First-principles data

| compound | symmetry | system | method | remark | magnetic moment per atom [μ_B/atom] | expt. |
|---|---|---|---|---|---|---|
| D022-ordered CrNi3 | - | - | PBE | not the ground state | 0.32 | - |
| Co2Ni3Cu2 | No. 160 | - | PBE | - | 0.73 | - |
| CsMnP(100) slab | No. 129 | 5.7 Å film | PBEsol | - | 0.83 | - |
| NiCu6 | - | (001) thin film, about 8 Å thick ({311} on the underlying cubic axes), with Ru for the outermost Cu | optB86b-vdW | - | 0.18 | - |
| L12 MnPt3 | - | - | PBE | - | 1.07 | net moment = 1.01 μB/atom (give or take 0.08, on a bulk sample) |
| MnFeCo2 | No. 44 | - | PBEsol | - | 2.23 | - |
| PtNi2 | No. 71 | - | r2SCAN | - | 0.67 | - |
| CrOCl | Pmmn | - | PBEsol+U | - | 1.00 | - |
| FeCoPtNi | No. 99 | - | r2SCAN | - | 1.46 | Fe0.25Co0.25Ni0.25Pt0.25 (alloy, Fm-3m): saturation moment per atom = 1.464 μB (magnetization isotherm at 50 K) |
| AlVSe2Te2 | No. 6 | - | PBE+D3(BJ) | - | 0.17 | - |
| Sr2MnO4 | - | (001) film, about 12 Å thick, with Pb for the outermost Sr | r2SCAN | - | 0.43 | - |
| HfTiV2O8 | No. 6 | - | PBE | - | 0.17 | - |
| L10 CoPt(110) slab | No. 123 | 9.4 Å film | PBE | - | 1.18 | - |
| Mn6MgInC2 | No. 225 | - | PBEsol | - | 0.95 | - |
| Mn2P2As3BrCl2 | No. 8 | - | rev-vdW-DF2 | - | 0.87 | - |
| Nb2ZrTiO8 | No. 139 | - | PBEsol | - | 0.03 | - |